Computed values

- In₃GaTe₂Se₂ (F222, no. 22), at 4.5 GPa: DFT-PBEsol calculated Eg 0.00 eV
- BiSbTe₃ (R3m, no. 160): PBE+D3(BJ) (remark: doubtful: the gap is so narrow that the bands may be crossed or inverted) calculated minimum direct band gap 0.064 eV
- LaY₅Al₂O₁₂ (Cm, no. 8), +2.25% shear strain between [001] and [010]: DFT-r2SCAN CBM effective mass 0.57 mₑ
- ordered Li₀.₈Na₀.₂F (I4/mmm, no. 139), +1.12% shear strain between [001] and [100]: vdW-DF-cx calculated minimum direct band gap 7.700 eV
- ilmenite-type zinc metasilicate (R3̄, no. 148): rigid-ion Morse (force field) volume per atom 9.1 Å³ per atom; vs measured: ZnSiO3 (C2/c): volume 11.05 Å³/atom (diffraction)
- MgZnSc₄O₈ (F4̄3m, no. 216): DFT-PBE mh* (harmonic average over directions) 1.078 mₑ, G_VRH 74.29 GPa, Hill-averaged Young's modulus 190.5 GPa, elastic constant C11 221.0 GPa, elastic constant C12 108.4 GPa
- TiNbMoN₃ (P3m1, no. 156): DFT (LDA) electronic density of states near the Fermi level (within about 0.2 eV) 0.441 states/eV per atom
- FeCo₃ (P6̄m2, no. 187): MEAM (force field) volume per atom 11.2 Å³ per atom
- PbSnBr₄ (R3̄m, no. 166): DFT (LDA) calculated minimum direct band gap 2.020 eV
- Al2PAs (Cm), at 6 GPa: DFT-PBEsol calculated Eg 1.19 eV
- Co₂PtSi₆ (Immm, no. 71): PW91 enthalpy of formation -0.40 eV per atom
- Fe2Co3Ni (Cm), +2.25% biaxial strain in the (100) plane: SevenNet-0 (machine-learned potential) strain energy per atom 5.245 meV atom⁻¹, average in-plane stress (tensile positive) 3.438 GPa